First-principles data

With PET-OMat-S (machine-learned potential), we obtain for NaGdO2 [I41/amd] (+1% biaxial strain in the (001) plane) a volume of 14.6 Å³ per atom. In experiments on unstrained NaGdO2 (I41/amd), the volume is 14.28 Å³/atom (diffraction).
With GW (G0W0@PBE), we obtain for K₂SnCl₆ (potassium tin chloride) [Fm3̄m] (uniaxial strain ∥ [110]: +2.4%, transverse dimensions constant) a theoretical smallest direct gap of 4.737 eV.
Calculations on La₃N₃O₄Ti₂ [I4̄m2] with DFT-PBE yield a theoretical smallest direct gap of 1.025 eV.
Calculations on F₂N₂Sr₂Ti [I4/mmm] (at p = 10 GPa) with DFT-PBEsol yield a lattice constant a of 3.940 Å, a lattice constant c of 12.13 Å, a density of 5.098 g/cm³, a mean distance to the nearest neighbour of 2.132 Å and a mean distance from the F site to its first shell of neighbours of 2.111 Å.
Calculations on SnSi₃ (tin silicide) [P3m1] (at p = 1.5 GPa) with DFT (LDA) yield a volume of 22.0 Å³ per atom.
Calculations on BGaP₂ [R3m] with HSEsol yield a theoretical smallest direct gap of 2.057 eV.
With DFT-PBEsol, we obtain for intermetallic CoPtNi₆ [P4/mmm] a density of states within about 0.2 eV of the Fermi level of 1.462 states/eV per atom, a spin polarisation near the Fermi level of -70.43 % and a largest spin moment on one atom of 1.785 μB.
Calculations on Ge₃Ni₄Si [Pm] ((010) biaxial strain, ε = +2%) with DFT-PBE yield a longest distance from Si to its first shell of neighbours of 2.471 Å and a strain normal to the (010) plane of -2.999 %.
Calculations on intermetallic Mg₂Cu [P6₂22] with DFT-PBE (remark: doubtful: it includes the strain energy of another functional's geometry) yield a formation energy of -0.05 eV per atom. Experiment gives Mg2Cu (Fddd) a formation enthalpy of -29 kJ/mol, or -0.099 eV per atom (by calorimetry).
Calculations on Ge₄Si₃ [R3m] ((0001) biaxial strain, ε = -3.6%) with DFT-PBEsol yield a strain normal to the (0001) plane of 1.639 %.
With PBE0@PBE, we obtain for sinoite (N₂OSi₂) (uniaxial strain ∥ [100]: +2%, transverse dimensions constant) a theoretical band gap of 7.11 eV.
Calculations on Ba2TiPbO6 [Fm-3m] (-3.6% biaxial strain in the (001) plane) with PET-OMat-S (machine-learned potential) yield a volume of 14.0 Å³ per atom.
Calculations on intermetallic NbTa₂ [P3̄m1] with revPBE yield a lowest optical phonon at the zone centre (negative if imaginary) of -39.17 cm⁻¹.
Calculations on LuN [Fm-3m] with SevenNet-l3i5 (machine-learned potential) yield a longitudinal speed of sound in a polycrystal of 5.454 km/s, a transverse speed of sound in a polycrystal of 3.296 km/s and an elastic Debye temperature of 456.2 K.
Calculations on HfZrCN [P4/mmm] (at 3 GPa) with DFT-PBEsol yield a lattice constant a of 3.232 Å, a lattice constant c of 4.561 Å, a density of 10.31 g/cm³, a mean distance to the nearest neighbour of 2.281 Å, a shortest distance from Hf to its first shell of neighbours of 2.281 Å and a longest distance from Hf to its first shell of neighbours of 2.285 Å.
With DFT-PBE, we obtain for Sc₆InAlN₈ (scandium indium aluminum nitride) [Pmmm] (-1.5% strain applied along the [100] axis) a theoretical band gap of 0.49 eV.
Calculations on LiBaGaP2 [I-4m2] (+1% uniaxial strain along [001]) with DFT-PBEsol yield a volume of 20.7 Å³ per atom.
Calculations on HfSiS [P4/nmm] (on the lattice of HfSiSe) with DFT (LDA) (remark: doubtful) yield a density of states within about 0.2 eV of the Fermi level of 0.135 states/eV per atom.
With DFT-PBEsol, we obtain for FeCoPdRh [Pmmm] (on the lattice of FeCoPdNi) a mean distance to the nearest neighbour of 2.528 Å and a mean distance from the Rh site to its 12 nearest neighbours of 2.556 Å.
Calculations on a nanosheet of InSe (indium selenide) (ε_biax = +0.75% in plane) with DFT (LDA) yield a hole mass (harmonic mean over directions) of 3.141 m_e.
With DFT-PBEsol, we obtain for HfCoSi (hafnium cobalt silicide) [F4̄3m] ((110) biaxial strain, ε_∥ = -2.25%, ε_⊥ = 0) a density of states within about 0.2 eV of the Fermi level of 1.471 states/eV per atom, a mean Fermi velocity of 1.692 10⁵ m/s, a spin polarisation near the Fermi level of -20.64 %, a largest spin moment on one atom of 0.378 μB, an energy relative to the unstrained cell of 19.45 meV/atom and a mean in-plane stress, positive in tension of -9.169 GPa.
With rigid-ion Morse (force field), we obtain for CoZn₅O₆ (cobalt zinc oxide) [Cm] (remark: not the ground state) a volume of 11.7 Å³ per atom.
With DFT-PBE, we obtain for HfZrSnO₆ (hafnium zirconium tin oxide) [P3m1] (at p = 5 GPa) an electron effective mass of 0.72 electron masses.
With DFT-PBEsol, we obtain for Sc₂MgHfO₆ (scandium magnesium hafnium oxide) [R3̄] (at p = 3 GPa) (remark: doubtful) a hole mass (harmonic mean over directions) of 2.405 m_e.
Calculations on NaLiFe2As2 [P4mm] with DFT-PBEsol yield a lattice constant a of 3.798 Å, a lattice constant c of 6.685 Å, a density of 5.020 g/cm³ and a mean distance to the nearest neighbour of 2.482 Å.
With DFT-r2SCAN, we obtain for CCr₂N₂Zr [I4mm] ((001) biaxial strain, ε = -2.4%) a density of states within about 0.2 eV of the Fermi level of 0.413 states/eV per atom, a spin polarisation near the Fermi level of 63.56 %, a largest spin moment on one atom of 2.812 μB, an energy relative to the unstrained cell of 23.61 meV/atom and a mean in-plane stress, positive in tension of -15.79 GPa.
Calculations on K₂O₇Si₂Sn₂ [P3̄m1] with SevenNet-0 (machine-learned potential) yield a lowest optical phonon at the zone centre (negative if imaginary) of 59.41 cm⁻¹.
Calculations on CuAu-ordered AsGa₂Sb ((100) biaxial strain, ε = +1.6%) with PET-OMat-S (machine-learned potential) yield a lowest optical phonon at the zone centre (negative if imaginary) of 65.94 cm⁻¹.
Calculations on simple cubic Bi [Pm3̄m] with rSCAN yield a density of states within about 0.2 eV of the Fermi level of 0.554 states/eV per atom and a mean Fermi velocity of 17.05 10⁵ m/s.
With PET-OMat-S (machine-learned potential), we obtain for intermetallic AgNi₃Al₄ [P4/mmm] a shear modulus (Hill average) of 55.77 GPa, a Young's modulus (Hill average) of 147.2 GPa, an elastic constant C11 of 186.8 GPa, an elastic constant C12 of 113.6 GPa, an elastic constant C13 of 115.8 GPa and an elastic constant C33 of 163.4 GPa.
Calculations on Mg₂ZnO₃ (magnesium zinc oxide) [P3̄m1] with GW (G0W0@PBE) yield a theoretical band gap of 4.85 eV.
With SCAN, we obtain for AgCrSSe [R3m] (at p = 1.5 GPa) a largest spin moment on one atom of 3.014 μB.